Simulation summary

As1 Te3 V3 in P63/m, no. 176 by r²SCAN+rVV10 → max. atomic moment 1.73 Bohr magnetons, magnetisation μ0M 0.00 T, unsigned degree of spin polarisation at EF 0.00 %, energy by which FM order is favored over the best competing order -60 meV per magnetic atom
Fe9O10 in P-1 by HSE06 → max. atomic moment 3.94 Bohr magnetons, magnetisation μ0M 0.00 T, energy by which FM order is favored over the best competing order -33 meV per magnetic atom; vs experiment: Fe0.9O (alloy, Fm-3m): saturation magnetisation = 0.276 T (low temperature, anomalous ferromagnetic-like off-stoichiometric sputtered film, antiferromagnetic in bulk, SQUID magnetometry)
Co1 Li5 Mn2 Ni2 O10 in P1, no. 1 by r²SCAN+U → max. atomic moment 2.66 Bohr magnetons, magnetisation μ0M 0.00 T, energy by which FM order is favored over the best competing order -14 meV per magnetic atom
O4 Ti1 V2 in P-1, no. 2 by r²SCAN+U → max. atomic moment 1.77 Bohr magnetons, magnetisation μ0M 0.00 T, energy by which FM order is favored over the best competing order -69 meV per magnetic atom
MnFe6Co5 in Cmmm by r2SCAN → max. atomic moment 3.08 Bohr magnetons, magnetisation μ0M 2.47 T, unsigned degree of spin polarisation at EF 45 %, energy by which FM order is favored over the best competing order 58 meV per magnetic atom
CrB-type manganese monoboride by r2SCAN → max. atomic moment 2.16 Bohr magnetons, magnetisation μ0M 1.46 T, unsigned degree of spin polarisation at EF 8 %, energy by which FM order is favored over the best competing order 5 meV per magnetic atom; vs experiment: saturation moment per atom = 0.77 μB (10 K, vibrating-sample magnetometry)
GdBiO3 in Pnma by r2SCAN (remark: the magnetic order is undecided) → max. atomic moment 6.86 Bohr magnetons, magnetisation μ0M 0.00 T, energy by which FM order is favored over the best competing order -1 meV per magnetic atom
perovskite CaCrO3 by HSE06 → max. atomic moment 1.62 Bohr magnetons, magnetisation μ0M 0.00 T, energy by which FM order is favored over the best competing order -27 meV per magnetic atom; vs experiment: ordered moment = 1.38 μB (orthorhombic GdFeO3-type perovskite, powder, for Cr, 1.8 K, zero-field muon spin rotation)
Ba3 O7 Ru1 Sn1 in I4mm, no. 107 by r2SCAN (remark: the magnetic order is undecided) → max. atomic moment 1.16 Bohr magnetons, magnetisation μ0M 0.14 T, unsigned degree of spin polarisation at EF 90 %, energy by which FM order is favored over the best competing order 0.0 meV per magnetic atom
GdGaO3 (gadolinium orthogallate) in Pnma, no. 62 by r2SCAN → max. atomic moment 6.86 Bohr magnetons, magnetisation μ0M 0.00 T, energy by which FM order is favored over the best competing order -2 meV per magnetic atom
Sc7 Tl3 in Immm, no. 71 by r2SCAN (remark: the magnetic order is undecided) → max. atomic moment 0.49 Bohr magnetons, magnetisation μ0M 0.20 T, unsigned degree of spin polarisation at EF 75 %, energy by which FM order is favored over the best competing order 0.0 meV per magnetic atom
ErNiO3 (erbium nickelate) in Pnma, no. 62 by r2SCAN (remark: 4f moments left out) → max. atomic moment 1.32 Bohr magnetons, magnetisation μ0M 0.23 T, energy by which FM order is favored over the best competing order 12 meV per magnetic atom
MnCo3Ge2 in P-3m1 by r2SCAN → max. atomic moment 3.34 Bohr magnetons, magnetisation μ0M 1.03 T, unsigned degree of spin polarisation at EF 48 %, energy by which FM order is favored over the best competing order 16.6 meV per magnetic atom
Co2AlO4 in Imma by r2SCAN → max. atomic moment 2.40 Bohr magnetons, magnetisation μ0M 0.00 T, energy by which FM order is favored over the best competing order -22 meV per magnetic atom
Sc3MnNi8 in R3m by r2SCAN → max. atomic moment 4.03 Bohr magnetons, magnetisation μ0M 0.40 T, unsigned degree of spin polarisation at EF 46 %, energy by which FM order is favored over the best competing order 19 meV per magnetic atom
wurtzite manganese(II) oxide in P63mc, no. 186 by r2SCAN → max. atomic moment 3.88 Bohr magnetons, magnetisation μ0M 0.00 T, energy by which FM order is favored over the best competing order -225 meV per magnetic atom; vs experiment: MnO (phase not stated): ordered moment = 4.58 μB (for Mn, type-II antiferromagnetic phase)
Ca1 Cu3 Ni4 O12 in Im-3, no. 204 by r2SCAN → max. atomic moment 0.75 Bohr magnetons, magnetisation μ0M 0.19 T, unsigned degree of spin polarisation at EF 100 %, energy by which FM order is favored over the best competing order 54 meV per magnetic atom
Al5 Fe1 Rh4 in P4/mmm, no. 123 by r2SCAN (remark: the magnetic order is undecided) → max. atomic moment 0.40 Bohr magnetons, magnetisation μ0M 0.00 T, unsigned degree of spin polarisation at EF 0.00 %, energy by which FM order is favored over the best competing order 0.0 meV per magnetic atom
Mn2CoGe in Imm2 by r2SCAN → max. atomic moment 3.50 Bohr magnetons, magnetisation μ0M 0.00 T, unsigned degree of spin polarisation at EF 0.00 %, energy by which FM order is favored over the best competing order -43 meV per magnetic atom; vs experiment: Mn2CoGe (F-43m): saturation moment per atom = 0.7475 μB (polycrystal, 5 K, SQUID)
FeCo5Ga2 in P4/mmm by r2SCAN → max. atomic moment 3.05 Bohr magnetons, magnetisation μ0M 1.37 T, unsigned degree of spin polarisation at EF 9 %, energy by which FM order is favored over the best competing order 96 meV per magnetic atom
B1 Fe1 Si1 in Pnnm, no. 58 by r2SCAN → max. atomic moment 1.54 Bohr magnetons, magnetisation μ0M 0.00 T, unsigned degree of spin polarisation at EF 0.00 %
Er2 Fe3 Ga1 in R-3m, no. 166 by r2SCAN (remark: 4f moments left out) → max. atomic moment 2.53 Bohr magnetons, magnetisation μ0M 0.00 T, unsigned degree of spin polarisation at EF 0.00 %, energy by which FM order is favored over the best competing order -80 meV per magnetic atom
V3O7 (trivanadium heptoxide) in C2/c, no. 15 by r²SCAN+U (remark: the magnetic order is undecided) → max. atomic moment 0.71 Bohr magnetons, magnetisation μ0M 0.10 T, energy by which FM order is favored over the best competing order 0.0 meV per magnetic atom
Mn23B6 in Fm-3m by r2SCAN (remark: the magnetic order is undecided) → max. atomic moment 3.58 Bohr magnetons, magnetisation μ0M 0.24 T, unsigned degree of spin polarisation at EF 35 %